Simulation summary

BaCaZnP2 (space group Cmc21)
functional: r²SCAN+rVV10
mean atomic volume: 24.5 Å^3/atom

Cs2TaF2Br4 (space group C2/m)
functional: r2SCAN meta-GGA
mean atomic volume: 33.5 Å^3/atom

TaTi5 (space group P6/mmm)
functional: EAM (force field)
mean atomic volume: 18.1 Å^3/atom

rock-salt SnTe
functional: CHGNet 0.3.0 (machine-learned potential)
mean atomic volume: 33.0 Å^3/atom
experiment: volume = 31.45 Å³/atom (diffraction)

SrCoIrGe2 (space group F222)
functional: MACE-MPA-0 (machine-learned potential)
mean atomic volume: 18.9 Å^3/atom

Ba5CaO6 (space group C2/m)
functional: rigid-ion Morse (force field)
mean atomic volume: 19.5 Å^3/atom

Cs4BeAsP (space group R3m)
functional: MS2
mean atomic volume: 41.9 Å^3/atom

Zr8Cr3Pt (space group C222)
functional: MACE-MPA-0 (machine-learned potential)
mean atomic volume: 20.0 Å^3/atom